According to r²SCAN, MgTe2O5 in Pbcn has a shear modulus of 40 GPa and a Young's modulus of 99 GPa. According to r²SCAN+rVV10, the (110) cubic BP surface has a semilocal ionisation energy of 5.70 eV and a semilocal electron affinity of 4.33 eV. At the r²SCAN level, Mg3MoN4 in Pmn2_1 shows a formation energy of -1.01 eV/atom. According to r²SCAN, the (010) Ba3Ge13La4 surface in Cmcm has a surface energy of 0.23 J/m2. According to r²SCAN+rVV10, the (411) Ca3F16Mg5 surface in P2/c has an ionization potential of 8.28 eV. At the DD-r²SCANH with spin-orbit coupling level, KBaBiWO6 in R3 shows an excess of the least direct gap over the band gap by DD-r2SCANH of 0.02 eV. At the HSE level, BaTi2O5 in C2 shows a calculated band gap of 3.68 eV. Experiment gives it an optical gap of 3.4 eV (roughly, at an unstated temperature, from the optical absorption edge, on a single crystal). According to r²SCAN+rVV10, the (100) Cd13Te16Tl2 surface in P-4m2 (remark: may be polar) has a surface energy of 0.41 J/m2.